Hg3La2Si2Zn3 (C2, #5) was studied in HSE06, where its theoretical energy band gap equals 0.00 eV. Within HSE06, AuCa4Cu3Ga2 (Cm, #8) ((001) in-plane biaxial strain of +2%) is found to have a theoretical energy band gap of 0.00 eV. Within HSE06, S4SeZn5 (R3m, #160) is found to have a theoretical energy band gap of 2.66 eV. LuH2Br (R-3m) was studied in DD-r²SCANH, where its theoretical energy band gap equals 3.01 eV. PtS6SnTi (R3, #146) ((0001) in-plane biaxial strain of -1.2%) was studied in HSEsol+SOC, where its theoretical energy band gap equals 1.53 eV. Within LDA, FeMn3Ni2 (P4/mmm, #123) ((110) in-plane biaxial strain of +3%) is found to have a theoretical energy band gap of 0.00 eV. Within HSE06, BaCa2P2 (P-3m1) (+1.5% uniaxial strain along [11-20]) is found to have a theoretical energy band gap of 2.15 eV. NbO4Sr2 (I4/mmm, #139) (+2% axial strain along [110] at fixed cross-section) was studied in HSEsol, where its theoretical energy band gap equals 0.00 eV. Ti3TaN (Pm-3m) (on the lattice of Hf3TaN) was studied in HSE06, where its theoretical energy band gap equals 0.00 eV. Within LDA, SrScGa (P4/nmm) is found to have a theoretical energy band gap of 0.00 eV. As measured, unstrained SnS (orthorhombic layered, Pnma) has a band gap of 1.15 eV (80 K, optical absorption). Within HSE06, α-SnS (Pnma) (-2.25% uniaxial strain along [010], other dimensions held) is found to have a theoretical energy band gap of 1.06 eV. Within HSE06, In2SSe2 (Imm2, #44) is found to have a theoretical energy band gap of 1.79 eV. Within HSE12s, AgRh2Zr (P4/mmm, #123) is found to have a theoretical energy band gap of 0.00 eV. Within LDA, Rh3Sc2Y (P4/mmm, #123) is found to have a theoretical energy band gap of 0.00 eV. HfSe3Te3Zr2 (Cm, #8) was studied in HSE06, where its theoretical energy band gap equals 0.00 eV. Within r²SCAN+rVV10, Be3Zn2Se5 (R3m) is found to have a theoretical energy band gap of 2.61 eV. Cu2RuW (Amm2, #38) was studied in HSE03+SOC, where its theoretical energy band gap equals 0.00 eV. Within LDA, Rb2BiIO6 (Fm-3m) (on the lattice of K2BiIO6) is found to have a theoretical energy band gap of 0.37 eV. Within M05-2X, Sb3ScSe2S2Te2 (Cm) is found to have a theoretical energy band gap of 3.00 eV. Experiment gives SrSnO3 (perovskite, Pnma) an optical gap of 4.06 eV. strontium stannate (Imma, #74) was studied in HSE06, where its theoretical energy band gap equals 3.47 eV. In the lab, NbSn2 (Fddd) shows a band gap of 0 eV (a metal, no gap). NbSn2 (I4/mcm, #140) was studied in HSE06, where its theoretical energy band gap equals 0.00 eV. Within LDA, BiMo3 (Pm-3n, #223) is found to have a theoretical energy band gap of 0.00 eV. Mo2NiRu (P4/mmm, #123) was studied in rMS-RPBEl, where its theoretical energy band gap equals 0.00 eV. Within LDA, C2Nb2Ti (Immm, #71) is found to have a theoretical energy band gap of 0.00 eV.